LuAuSn in F-43m
functional: r2SCAN+rVV10
volume per atom: 24 Å³ per atom
experiment: volume 23.58 Å³/atom (diffraction)

t-barium tetrafluorostannate, neutral fluorine-site vacancy (V_F) (next to 1 Sn), 24-site supercell, all Δμ = 0 relative to the elemental phases
functional: vdW-DF-cx
E_f: 5.1 eV

In2GaAlAs4 in Pmm2
functional: HSE03
theoretical VBM–CBM gap: 1.1 eV

sodium hydroxide (NaOH), phosphorus substituting for oxygen (P_O) in a sheet, with 25% phosphorus
functional: r2SCAN
remark: doubtful
electron work function: 4.6 eV